First-principles data

FePd [R-3m] by r²SCAN (remark: the magnetic order is undecided) → net magnetization 1.69 μ_B/atom; vs expt.: FePd (alloy, Fm-3m): saturation moment per atom 1.685 μB (magnetic induction)
MgCu4In [F-43m] by r²SCAN → volumetric mass density 7.66 g cm⁻³, energy relative to the most stable decomposition products -22 meV per atom, energy of cohesion 3.40 eV per atom, DOS(EF) 0.43 per eV per atom